{"compound": "AuInSn", "space_group": "F-43m", "method": "LDA", "V/N [Å^3/atom]": 23.2}
{"compound": "MgGeP2O8", "space_group": "C2/m", "method": "PET-OMAD-S (machine-learned potential)", "V/N [Å^3/atom]": 10.6}
{"compound": "GeSi2C3", "space_group": "Cm", "system": "+1% isotropic strain within the (001) plane", "method": "PET-OMat-S (machine-learned potential)", "V/N [Å^3/atom]": 11.7}
{"compound": "Mn4S3Te", "space_group": "Cm", "method": "PET-OMat-S (machine-learned potential)", "remark": "not the ground state", "V/N [Å^3/atom]": 24.4}
{"compound": "ScInSb2Se6", "space_group": "Pm", "method": "r2SCAN+D3(BJ)", "V/N [Å^3/atom]": 26.4}
{"compound": "4H-silicon carbide", "system": "+1% isotropic strain within the (10-10) plane", "method": "PET-MAD-S 1.6 (machine-learned potential)", "V/N [Å^3/atom]": 10.5, "experimental value": "unstrained SiC (R3m): volume = 10.36 Å³/atom (diffraction)"}
{"compound": "Mg3Cu2In", "space_group": "P4/mmm", "system": "-1.5% biaxial strain in the (001) plane", "method": "PET-MAD-S 1.6 (machine-learned potential)", "V/N [Å^3/atom]": 17.4}
{"compound": "kesterite BeCu2SnS4", "method": "LDA", "V/N [Å^3/atom]": 17.5}
{"compound": "Mg2SbN", "space_group": "R-3m", "method": "SCAN+rVV10", "V/N [Å^3/atom]": 16.4}
{"compound": "tantalum vanadium carbide TaV5C3", "space_group": "R3", "method": "PET-MAD-S 1.6 (machine-learned potential)", "V/N [Å^3/atom]": 11.3}
{"compound": "In4BPSb4", "space_group": "R3m", "method": "PET-OMAD-S (machine-learned potential)", "V/N [Å^3/atom]": 29.1}
{"compound": "calcium indium germanide CaIn2Ge2", "space_group": "P-3m1", "method": "optB88-vdW", "V/N [Å^3/atom]": 25.5}